Simulation summary

1. tetragonal Bi2 O4 Zn1 (P42/mbc, no. 135): r2SCANh calculated least direct gap 3.48 eV, calculated band gap with spin-orbit coupling 3.41 eV, density 8.08 g/cm³, energy above competing phases 43 meV/atom
2. rhombohedral Ba2 O16 Zr7 (R-3, no. 148): hybrid DFT (HSE06) calculated least direct gap 5.67 eV
3. orthorhombic Lu1 O6 Ta1 Ti1 (Pnc2, no. 30): hybrid DFT (HSE06) calculated least direct gap 5.27 eV, density 8.01 g/cm³, energy above competing phases 4 meV/atom
4. orthorhombic Al1 C1 N1 Si1 (Pmn21, no. 31): hybrid DFT (HSE06) calculated least direct gap 4.78 eV
5. orthorhombic Gd1 Li1 O6 Ti2 (Cmc21, no. 36): hybrid DFT (HSE06) calculated least direct gap 4.42 eV, calculated band gap with spin-orbit coupling 4.24 eV
6. Y3CNS (P3m1): HSEsol calculated least direct gap 0.64 eV, density 5.27 g/cm³, energy above competing phases 58 meV/atom
7. orthorhombic Ag1 Al1 Mg2 Te4 (Pmn21, no. 31): HSE06+D3 calculated least direct gap 2.88 eV, density 4.70 g/cm³, energy above competing phases 42 meV/atom
8. monoclinic O16 Po7 Pt1 (C2/c, no. 15): hybrid DFT (HSE06) calculated least direct gap 3.01 eV
9. rhombohedral Cu2 Mg1 Te2 (R-3m, no. 166): HSE06+D3 calculated least direct gap 2.01 eV, density 6.50 g/cm³, energy above competing phases 6 meV/atom
10. tetragonal Ge4 K10 Mg4 S17 (P-4b2, no. 117): hybrid DFT (HSE06) calculated least direct gap 3.24 eV, density 2.23 g/cm³, energy above competing phases 18 meV/atom
11. monoclinic Sb2 Zn1 (P21/c, no. 14): hybrid DFT (HSE06) calculated least direct gap 0.87 eV
12. GeAs2Te2Se2 (R-3m): hybrid DFT (HSE06) calculated least direct gap 0.77 eV
13. hexagonal As1 H1 Th1 (P63/mmc, no. 194): hybrid DFT (HSE06) calculated least direct gap 1.15 eV
14. hexagonal InGaO3 (P63/mmc): hybrid DFT (HSE06) calculated least direct gap 3.49 eV, calculated band gap with spin-orbit coupling 3.26 eV; vs measured: InGaO3 (β-Ga2O3 type, C2/m): band gap = 3.3 eV (approximate)
15. tetragonal Al4 O12 Zr3 (P4/nbm, no. 125): hybrid DFT (HSE06) calculated least direct gap 5.17 eV, calculated band gap with spin-orbit coupling 5.17 eV
16. cubic Au3 Se4 Ta1 (P-43m, no. 215): hybrid DFT (HSE06) calculated least direct gap 1.76 eV
17. orthorhombic perovskite YScO3: hybrid DFT (HSE06) calculated least direct gap 6.33 eV, calculated band gap with spin-orbit coupling 6.33 eV; vs measured: YScO3 (phase not stated): band gap = 5.8 eV (film, co-sputtered on Ge)
18. monoclinic Al3 Au1 K2 Te6 (C2/c, no. 15): r2SCANh calculated least direct gap 2.62 eV, density 4.58 g/cm³, energy above competing phases 5 meV/atom
19. tetragonal Be3 Mg1 N4 Si1 (P42/m, no. 84): hybrid DFT (HSE06) calculated least direct gap 5.63 eV, density 3.08 g/cm³, energy above competing phases 148 meV/atom
20. tetragonal As1 K1 Sn1 Te1 (P4/mbm, no. 127): hybrid DFT (HSE06) calculated least direct gap 0.73 eV
21. MgPdF6 (P312): DFT (r2SCAN) calculated least direct gap 2.31 eV
22. monoclinic Al1 Be1 F5 (C2/c, no. 15): hybrid DFT (HSE06) calculated least direct gap 10.72 eV
23. rhombohedral Ag1 O3 Ta1 (R-3c, no. 167): hybrid DFT (HSE06) calculated least direct gap 3.54 eV
24. rhombohedral Cu4 Se4 Ti1 (R3m, no. 160): hybrid DFT (HSE06) calculated least direct gap 1.16 eV, density 5.50 g/cm³, energy above competing phases -57 meV/atom; vs measured: Cu4 Se4 Ti1 (cubic, sulvanite-related 2x2x2 superstructure, F-43c): smallest direct gap = 1.31 eV (powder, diffuse reflectance)
25. CuTa3O8 (P21/c): HSEsol calculated least direct gap 2.48 eV, calculated band gap with spin-orbit coupling 2.36 eV, density 8.86 g/cm³, energy above competing phases 30 meV/atom
26. monoclinic Er4 O24 Rb1 Ta2 Tl1 W4 (C2, no. 5): PBE0 (remark: 4f levels left out) calculated least direct gap 5.27 eV
27. orthorhombic ZnSiN2 (Pna21, no. 33): hybrid DFT (HSE06) calculated least direct gap 5.16 eV, density 4.90 g/cm³, energy above competing phases -184 meV/atom
28. orthorhombic Be2 Ga2 O5 (Ima2, no. 46): DFT-PBEsol calculated least direct gap 2.14 eV
29. cubic Cu3 Dy3 Sb4 (I-43d, no. 220): hybrid DFT (HSE06) (remark: 4f levels left out) calculated least direct gap 0.67 eV, calculated band gap with spin-orbit coupling 0.50 eV
30. In3Ga3As2P4 (I-42d): hybrid DFT (HSE06) calculated least direct gap 1.54 eV
31. tetragonal Ac1 H1 O1 (P4/nmm, no. 129): hybrid DFT (HSE06) calculated least direct gap 4.32 eV
32. orthorhombic B1 H2 N1 O1 (P212121, no. 19): HSE06+D3 calculated least direct gap 5.67 eV, density 1.55 g/cm³, energy above competing phases 78 meV/atom